At the DFT-r2SCAN level, Zn$_2$Na$_3$P$_3$ in P$\bar{1}$ (no spin) shows an average volume per atom of 19.4 Å³/atom.
At the r²SCAN+U level, Cr$_6$GaLi$_7$O$_{14}$ in R$\bar{3}$ shows an average volume per atom of 8.8 Å³/atom.
At the r²SCAN+rVV10 level, AsSe in C2/m shows an average volume per atom of 26.7 Å³/atom. Experiment gives AsSe (P21/c) a volume of 26.65 Å³/atom (diffraction).
According to DFT-r2SCAN, InSi$_6$ in P$\bar{3}$m1 has an average volume per atom of 20.5 Å³/atom.
At the DFT-r2SCAN level, SrBa$_2$Ge$_2$ in Pnma shows an average volume per atom of 33.2 Å³/atom.
At the r²SCAN+rVV10 level, CrS$_2$ in C2/m shows an average volume per atom of 17.6 Å³/atom.
At the r²SCAN+rVV10 level, ZrSeF$_2$ in P$\bar{1}$ shows an average volume per atom of 17.3 Å³/atom.
At the r²SCAN+rVV10 level, MoHf$_3$As$_6$ in Pmc2$_1$ shows an average volume per atom of 18.4 Å³/atom.
According to r²SCAN+U, BaMo$_2$P$_4$O$_{14}$ in C2/c has an average volume per atom of 13.3 Å³/atom. Measurements on it find a volume of 13.07 Å³/atom (diffraction).
According to r²SCANh, Cu$_2$NdO$_4$ in C2/c has an average volume per atom of 11.5 Å³/atom.
At the DFT-r2SCAN level, InSc$_2$N$_2$ in R3m (no spin) shows an average volume per atom of 14.7 Å³/atom.
At the DFT-r2SCAN level, Zn$_{17}$Ag$_{10}$Ta$_{10}$Ge$_4$ in P4/m shows an average volume per atom of 15.8 Å³/atom.
According to r²SCAN+rVV10, MgFeTe3 in P21 (no spin) has an average volume per atom of 24.8 Å³/atom.
According to DFT-r2SCAN, AgPt$_3$Ti$_2$ in Pmm2 has an average volume per atom of 15.9 Å³/atom.
According to DFT-r2SCAN, Zn$_2$Cu$_3$O$_5$ in C2 has an average volume per atom of 11.2 Å³/atom.
At the r²SCAN+rVV10 level, SrKSb in P4/nmm shows an average volume per atom of 43.2 Å³/atom.
According to DFT-r2SCAN, SnGa$_2$CdP$_4$ in I$\bar{4}$ has an average volume per atom of 22.7 Å³/atom.
According to DFT-r2SCAN, Pd$_3$Fe$_2$Ge$_3$ in P6$_3$/mcm has an average volume per atom of 14.1 Å³/atom.
At the DFT-r2SCAN level, AgGeF3 in P21/c shows an average volume per atom of 15.5 Å³/atom.
At the DFT-r2SCAN level, WZn$_3$LuN$_5$ in Ima2 shows an average volume per atom of 12.4 Å³/atom.
According to r²SCAN+rVV10, Pd$_4$Bi$_2$Se$_7$ in C2/m (no spin) has an average volume per atom of 26.0 Å³/atom.
At the r²SCAN+rVV10 level, Bi2MoO5 in C2/m shows an average volume per atom of 14.6 Å³/atom.
At the DFT-r2SCAN level, BeTh$_2$Si in Pmmm shows an average volume per atom of 22.9 Å³/atom.
At the DFT-r2SCAN level, TaRuNa$_2$O$_6$ in P2$_1$/c shows an average volume per atom of 11.2 Å³/atom.
According to DFT-r2SCAN, MoFe<sub>3</sub>Au<sub>3</sub>ZnSn in P3m1, No. 156 has an average volume per atom of 15.6 Å³/atom.
According to DFT-r2SCAN, W$_4$Si$_3$ in I4/mmm has an average volume per atom of 14.2 Å³/atom.
According to DFT-r2SCAN, Pd$_2$Mn$_2$H in Cmce has an average volume per atom of 12.5 Å³/atom.
At the r²SCAN+U+rVV10 level, Zn2VO(AsO4)2 in Cc shows an average volume per atom of 13.6 Å³/atom.
According to DFT-r2SCAN, Y$_2$Fe$_2$C$_2$H in Pmmm has an average volume per atom of 13.5 Å³/atom.
According to DFT-r2SCAN, MgSi$_3$ in P2$_1$/m has an average volume per atom of 20.4 Å³/atom.
At the r²SCAN+U level, Ni$_3$Ca$_6$NaO$_{12}$ in C2 shows an average volume per atom of 11.4 Å³/atom.
At the DFT-r2SCAN level, Hf4VC3P2 in P-3m1 shows an average volume per atom of 13.9 Å³/atom.